formula; space group; case; method; remark; result; experimental value
HfGeO4; I41/a; -; r2SCAN0; -; calculated VBM–CBM gap 7.4 eV; -
Cu3BS4; I-42m; -; PET-OMat-S (machine-learned potential); -; bulk modulus B0 95 GPa; -
SbBSe; R-3m; biaxially strained by +1.5% in the (0001) plane; r2SCAN+rVV10; -; out-of-plane strain normal to (0001) -0.614 %; -
gamma-Si3N4; Fd-3m; under biaxial strain of +3% in the (111) plane, other dimensions fixed; MACE-MPA-0 (machine-learned potential); -; "strain-induced change in total energy 40.04 meV atom⁻¹; mean in-plane stress (negative in compression) 23.19 GPa"; -
Ca3Sc4O9; R3; -; HSE06; doubtful; mh* (harmonic average over directions) 1.252 m_e; -
VFe2Ni3; P4/mmm; biaxially strained by +2.4% in the (001) plane; r2SCAN; -; net magnetization 1.2 Bohr magnetons per atom; -
BaSr2Ti3O9; P-3m1; biaxially strained by +2.4% in the (0001) plane; r2SCAN; -; out-of-plane strain normal to (0001) -1.303 %; -
SrScAgTe3; Cmcm; -; HSE06; -; calculated VBM–CBM gap 1.0 eV; -
Ba5N2SeS; Cm; with the lattice vectors of Sr5N2SeS; PBEsol; -; electron band mass 0.50 m_e; -
NbCo8; I4/mmm; -; r2SCAN; doubtful; DOS near EF (about ±0.2 eV) 0.882 states/eV per atom; -
TiRh2Ga; Fm-3m; -; vdW-DF-cx; -; calculated VBM–CBM gap 0.0 eV; -
SnMgO2; P21/m; with the lattice vectors of SnCdO2; r2SCAN; -; "mean nearest-neighbor separation 2.056 Å; avg. NN distance at the Mg site (4 neighbors) 2.031 Å"; -
CaCu2GeS4; I-42m; -; rSCAN; -; mh* (harmonic average over directions) 0.898 m_e; -
HfZrVN2; Cm; -; r2SCAN; -; DOS near EF (about ±0.2 eV) 0.390 states/eV per atom; -
NaLuTe2; P3m1; ordered, space group P3m1, 25% unlike pairs; PET-OMAD-S (machine-learned potential); -; ΔE vs. P63/mmc order 173.3 meV atom⁻¹; -
CsAgC2; P42/mmc; -; mBJ; doubtful; mh* (harmonic average over directions) 1.354 m_e; -
TaIr3Al2; P4/mmm; at 20 GPa; HSE06; -; atomic volume 13 Å3/atom; -
RbPbGeO3F; P-6m2; -; SevenNet-l3i5 (machine-learned potential); -; lowest zone-center optical phonon frequency (negative if imaginary) -177.9 cm-1; -
FeCo2Ni; P4/mmm; with the lattice vectors of WCo2Ni; PET-OMat-S (machine-learned potential); -; "single-crystal elastic constant C44 111.1 GPa; νH 0.326; longitudinal sound velocity vl (polycrystalline) 5.332 km s⁻¹; speed of sound (shear waves, polycrystal) 2.707 km s⁻¹; Debye temperature from elastic wave velocities 397.9 K"; -
Mg2Be2ZnTe5; R3m; -; r2SCAN; -; "cell length a 3.991 Å; lattice constant c 49.99 Å; crystallographic density Dx 5.564 g/cm3; mean nearest-neighbor separation 2.792 Å; shortest Mg–neighbor distance in the first coordination shell 2.909 Å; longest center-to-vertex distance in the Mg coordination polyhedron 2.975 Å"; -
Hg2GeSiAs4; Aem2; -; r2SCAN; doubtful: it includes the strain energy of another functional's geometry; ΔE vs. I-4 order 46.13 meV atom⁻¹; -
In3GaTeSe3; Pm; ordered, space group Pm, 28% unlike pairs; rev-vdW-DF2; -; atomic volume 30 Å3/atom; -
C15H15N3O2; P-1; at a pressure of 4 GPa; vdW-DF2; -; mh* (harmonic average over directions) 2.294 m_e; -
Ta4CrW3N4; I4mm; -1.5% biaxial strain in the (001) plane; r2SCAN; -; "cell length a 4.264 Å; lattice constant c 15.69 Å; crystallographic density Dx 16.11 g/cm3; mean nearest-neighbor separation 2.168 Å; shortest Cr–neighbor distance in the first coordination shell 2.122 Å; longest center-to-vertex distance in the Cr coordination polyhedron 2.122 Å"; -
Hf2RuNiBi2; I-42d; -; LC-ωPBE; -; calculated VBM–CBM gap 4.3 eV; -
Ru2AgCu4; R3m; -; SevenNet-0 (machine-learned potential); without LO-TO splitting; maximum zone-center phonon frequency (no LO-TO splitting) 249 cm-1; -
WV2O6; C2; nonmagnetic calculation; PBEsol; -; atomic volume 20 Å3/atom; WV2O6 (P42/mnm): volume = 10.55 Å³/atom (diffraction)
La2Pd2Sn; P4/mbm; -; PBEsol; without LO-TO splitting; maximum zone-center phonon frequency (no LO-TO splitting) 152 cm-1; -
CaLa2PbO6; R-3; -; r2SCAN; -; E_f -2.8 eV/atom; -
MnNiF6; R-3; -; PBEsol+SOC; -; calculated VBM–CBM gap 0.9 eV; -
Sr3Ag2Zn2Sb4; P-3m1; -; r2SCAN; -; "cell length a 4.689 Å; lattice constant c 16.32 Å; crystallographic density Dx 5.860 g/cm3; mean nearest-neighbor separation 2.921 Å; shortest Sr–neighbor distance in the first coordination shell 3.383 Å; longest center-to-vertex distance in the Sr coordination polyhedron 3.820 Å"; -
Be2HgZnTeSe3; Cm; -0.8% biaxial strain in the (001) plane; r2SCAN; -; "longest center-to-vertex distance in the Be coordination polyhedron 2.517 Å; out-of-plane strain normal to (001) 0.702 %"; -